Calculated properties

Al2La8LuO24Sc5 (P-1) by DD-RSH-CAM with spin-orbit coupling → calculated band gap 7.18 eV
Li2S3Sn (C2/m) by r2SCAN+rVV10 → volume 18.0 Å³/atom [measured: Li2S3Sn (C2/c): volume 18.06 Å³/atom (296 K, diffraction)]
ThAl4C4 (I4/m), temperature: 900, bands: hse06, carriers: electrons, doping: 19 by r2SCAN's bands fitted to HSE06's (with spin-orbit coupling) → band gap of the bands used, in HSE06 with spin-orbit coupling 0.35 eV
GeMg2O6Ti (R3) by r2SCAN → volume 10.0 Å³/atom